DFT (PBEsol) predicts that AgWK2Br6 [No. 225] has an average volume per atom of 29.5 Å3/atom.
revPBE gives AgAuO [P4/mmm] an average volume per atom of 17.1 Å3/atom.
DFT (PBEsol) predicts that ZnCd5O6 [No. 164] (+4.5% biaxial strain parallel to (0001)) has a ΔE vs. the undeformed cell of 29.51 meV per atom and an average in-plane stress (tensile positive) of 8.258 GPa.
Measurements on MoWS4 (alloy, P63/mmc) at ambient pressure find a band gap of 1.4 eV (photoluminescence at ambient conditions). HSEsol gives MoWS4 [No. 12] (external pressure of 1.5 GPa) a calculated E_gap of 1.18 eV.
PET-OMat-S (machine-learned potential) predicts that Fe2Mn [No. 12] (+0.75% biaxial strain parallel to (001)) has an average volume per atom of 11.2 Å3/atom.
PBE+D3(BJ) predicts that Li4Ga4SSe7 [P3m1] has a heat of formation of -0.63 eV atom⁻¹.
DFT (PBEsol) predicts that InLiO [P4/mmm] (+4.5% biaxial strain in the (110) plane) has a lowest Γ-point phonon frequency excluding acoustic modes (imaginary reported as negative) of 32.63 cm^-1.
PET-OMat-S (machine-learned potential) predicts that Zn3S2Se [I-4m2] has an average volume per atom of 21.3 Å3/atom.
SevenNet-l3i5 (machine-learned potential) predicts that Zr2SnBaO6 [No. 123] has a heat of formation of -2.74 eV atom⁻¹.
DFT (PBEsol) predicts that Ti3Hf2SiCN3 [No. 44] (fixed Hf2Zr3SiCN3 cell) has an avg. NN distance rNN of 2.169 Å and a ⟨dNN⟩ (Ti site, 6-fold coordination) of 2.379 Å.
DFT (PBE) gives LiInSe [No. 123] (remark: doubtful) an average Fermi velocity of 6.968 10⁵ m/s.
When Mg0.5Zn0.5O (alloy) is measured, the band gap is 4.5 eV (film, metastable solid solution). DFT (PBEsol) gives ZnMgO2 [No. 26] (uniaxial strain ∥ [100]: +1.6%, transverse dimensions constant) a calculated E_gap of 1.97 eV.
DFT-LDA gives CsRb3F2Br2 [I4/mmm] a lowest Γ-point phonon frequency excluding acoustic modes (imaginary reported as negative) of -89.67 cm^-1.
DFT (PBEsol) predicts that WLi3Br6 [No. 225] has a D(E) averaged from about 0.2 eV below to about 0.2 eV above EF of 0.859 states/eV per atom.
DFT-LDA predicts that Mo2S2SeTe [No. 156] (-1.2% biaxial strain parallel to (0001)) has an average electron effective mass of 0.61 m_0.
DFT (PBEsol) predicts that ScKO2 [No. 166] (uniaxial strain ∥ [1-100]: +3%, transverse dimensions constant) has an avg. NN distance rNN of 2.290 Å, a shortest O–neighbor distance in the first coordination shell of 2.151 Å and a largest O–ligand distance in the first coordination shell of 2.191 Å.
In the lab, TaS2 (P63/mmc) shows a formation enthalpy of -354 kJ/mol, or -1.223 eV/atom (powder, Kubaschewski's thermochemical tables). optB88-vdW predicts that TaS2 (tantalum disulfide) [No. 166] (remark: doubtful: it includes the strain energy of another functional's geometry) has a heat of formation of -1.26 eV atom⁻¹.
DFT (PBE) predicts that NbTaLi2O6 [No. 146] has a lattice constant a of 5.250 Å, a length of lattice vector c of 14.45 Å, a ρ of 5.541 g cm⁻³ and an avg. NN distance rNN of 1.960 Å.
HSE06@PBE predicts that NbLi7O6 [No. 146] (+3% equibiaxial strain in (10-10), other strain components zero) has a calculated E_gap of 5.75 eV.
WC gives CaF2-type nickel disilicide a D(E) averaged from about 0.2 eV below to about 0.2 eV above EF of 0.304 states/eV per atom and an average Fermi velocity of 6.815 10⁵ m/s.
PET-MAD-S 1.6 (machine-learned potential) predicts that WMoO6 [P21] (+0.8% biaxial strain in the (001) plane) (remark: without LO-TO splitting) has a highest-frequency Γ mode without LO–TO splitting of 992 cm^-1.
DFT (PBE) gives Pb2AlNbO6 [P4/mmm] a modulus of rigidity (Hill average) of 97.04 GPa, an E_Hill of 244.6 GPa, a second-order elastic constant C11 of 307.0 GPa, a second-order elastic constant C12 of 106.5 GPa and a second-order elastic constant C13 of 111.5 GPa.
DFT (PBE) predicts that ZnCd2MgO4 [No. 6] (uniaxial [001] strain of +3%) (remark: doubtful) has a harmonic average of the effective mass of holes over crystal directions of 0.375 m_0.
PBE+U predicts that NaSr2Fe3O6 [Fmmm] has a maximum atom-resolved spin moment of 3.680 μ_B.
SCAN gives Sc2BiTiO6 [No. 155] (fixed TiYSc2O6 cell) a maximum atom-resolved spin moment of 0.457 μ_B.
AM05 gives NiPd [No. 187] (+2.25% equibiaxial strain in (10-10), other strain components zero) a D(E) averaged from about 0.2 eV below to about 0.2 eV above EF of 2.016 states/eV per atom, an average Fermi velocity of 2.113 10⁵ m/s, a spin polarization near the Fermi level of -82.48 %, a maximum atom-resolved spin moment of 0.889 μ_B, a ΔE vs. the undeformed cell of 17.42 meV per atom and an average in-plane stress (tensile positive) of 9.211 GPa.
PBE0@PBE predicts that GeSiC2 [No. 160] (+1% equibiaxial strain in (11-20), other strain components zero) has a calculated direct band gap of 4.248 eV.
Experimentally, MgTe (P63mc) has a band gap of 3.49 eV (β, wurtzite, direct). r2SCAN+SOC gives wurtzite magnesium telluride [No. 186] a calculated E_gap of 2.79 eV.
WC gives WAs [P63mc] a heat of formation of 0.43 eV atom⁻¹.
AM05 predicts that HfRh3 [Pm-3m] (-1.2% biaxial strain in the (001) plane) has a D(E) averaged from about 0.2 eV below to about 0.2 eV above EF of 0.877 states/eV per atom, an average Fermi velocity of 4.368 10⁵ m/s, a ΔE vs. the undeformed cell of 5.047 meV per atom and an average in-plane stress (tensile positive) of -4.612 GPa.
DFT-LDA gives NbSeTe [No. 187] a D(E) averaged from about 0.2 eV below to about 0.2 eV above EF of 1.070 states/eV per atom.
DFT-LDA predicts that SnPbSr2O6 [No. 123] (remark: doubtful) has a D(E) averaged from about 0.2 eV below to about 0.2 eV above EF of 0.013 states/eV per atom.